Computed values

crystal, symmetry, system, theory, average volume per atom [Å³/atom], experimental value
trigonal Fe2Co3Pt, "P-3m1, trigonal", uniaxial strain ∥ [0001]: -2.4%, PET-OMat-S (machine-learned potential), 12, -
tetragonal FeIr2Ga3, "P4/mmm, tetragonal", -, vdW-DF2, 15, -
hexagonal Ti2Sn, "P6_3/mmc, hexagonal", -1.2% (10-10) biaxial strain, DFT-LDA, 17, unstrained Ti2Sn (P63/mmc): volume = 17.81 Å³/atom (diffraction)
tetragonal TiAu4, "I4/m, tetragonal", -, HISS, 17, -